DFT results

Calculations on Pt2ThY in Amm2 with r²SCAN yield a volume of 23 Å^3/atom.

Calculations on Au2TiIn in Fm-3m with GGA-PBEsol yield a volume of 18 Å^3/atom. When it is measured, the volume is 17.38 Å³/atom (diffraction).

Calculations on SnIn2MgSb4 in I-42m with r²SCAN yield a volume of 35 Å^3/atom.

With GGA-PBE, we obtain for BiTlPd2 in P4/nmm a volume of 24 Å^3/atom.

With r2SCAN+rVV10, we obtain for SnAgLaSe3 in P3m1 a volume of 27 Å^3/atom.

Calculations on AgP3H6 in I212121 with r²SCAN yield a volume of 17 Å^3/atom.

Calculations on CuBaSi3 in I4mm with r²SCAN yield a volume of 19 Å^3/atom.

Calculations on KNiO2 in Pna21 with r2SCAN+U yield a volume of 15 Å^3/atom.

Calculations on Gd2MnFeC4 in P-4m2 with r²SCAN yield a volume of 12 Å^3/atom.

With r²SCAN, we obtain for Na2PbSn in Fm-3m a volume of 26 Å^3/atom.

With GGA-PBEsol, we obtain for Ta3MgC4 in Pm-3m a volume of 11 Å^3/atom.

With GGA-PBEsol, we obtain for Mg7Li9N8 in F-43m a volume of 10 Å^3/atom.

With r²SCAN, we obtain for AuSrGe3 in I4mm a volume of 22 Å^3/atom.

With r2SCAN+rVV10, we obtain for AuLuRb2Br6 in I4/mmm a volume of 34 Å^3/atom.

With r²SCAN, we obtain for Au4Pd3Tb in R-3m a volume of 17 Å^3/atom.

Calculations on ZnCu2O4 in I41/amd with r²SCAN yield a volume of 11 Å^3/atom.